compound & symmetry & lab value & theory & remark & magnetic moment [μB/atom] \\
\hline
Fe$_{7}$Te$_{6}$ & Cmm2 & - & r²SCAN & the magnetic order is undecided & 0.00 \\
ordered BeTe$_{0.5}$Se$_{0.5}$ & I-42d & - & r²SCAN+rVV10 & - & 0.00 \\
Fe3Pd2 & I4/mmm & - & r²SCAN & the magnetic order is undecided & 0.00 \\
Ca9FeO10 & C2/m & - & HSE & - & 0.20 \\
YAl$_{2}$(BO$_{3}$)$_{2}$(OH)$_{3}$ & P3 & - & r²SCAN+rVV10 & - & 0.00 \\
TaZn$_{2}$Ga & P4/mmm & - & r²SCAN & - & 0.00 \\
Sr₂MnWO₆ & P2₁/c & - & r²SCAN & - & 0.00 \\
ThOSe & P4/nmm & - & r²SCAN+rVV10 & - & 0.00 \\
SrAgTeF & P4/nmm & - & r²SCAN & - & 0.00 \\
Hg$_{2}$GaTe$_{3}$Br & P2$_{1}$ & - & r²SCAN+rVV10 & - & 0.00 \\
TmPdSn & Pnma & - & r²SCAN & 4f moments left out & 0.00 \\
NaLi$_{3}$Be$_{2}$F$_{8}$ & Pmma & - & r²SCAN & - & 0.00 \\
PtGaIrSiS$_{2}$ & P2$_{1}$ & - & HSE & - & 0.00 \\
Sr2AgCu2V3O12 & C2/c & - & r²SCAN+U & - & 0.00 \\
Fe3O5 & Ima2 & - & r²SCAN & the magnetic order is undecided & 0.00 \\
beta-gallium oxyhydroxide & Pmn2$_{1}$ & - & r²SCAN & - & 0.00 \\
Sr$_{4}$TiNb$_{3}$O$_{12}$ & P4/mmm & - & r²SCAN & - & 0.00 \\
zinc selenide & Amm2 & - & r²SCAN+rVV10 & - & 0.00 \\
Zn$_{2}$Pt$_{3}$O$_{8}$ & P4$_{3}$32 & - & r²SCAN & - & 0.00 \\
MgIn$_{3}$AsSe$_{4}$ & R3m & - & r²SCAN+rVV10 & - & 0.00 \\
cubic perovskite strontium ferrate(IV) & Pm-3m & saturation moment per atom = 0.7 μB (in a saturating field, 4 K, pulsed-field magnetization along [111]) & r²SCAN & - & 0.79 \\
Ni$_{3}$Sc$_{12}$N$_{12}$H$_{2}$ & Immm & - & r²SCAN & the magnetic order is undecided & 0.03 \\
RbPrCdSe3 & Cmcm & - & r²SCAN+rVV10 & 4f moments left out & 0.00 \\
NaLi$_{3}$Cu$_{2}$Sn$_{2}$ & R3m & - & r²SCAN & - & 0.00 \\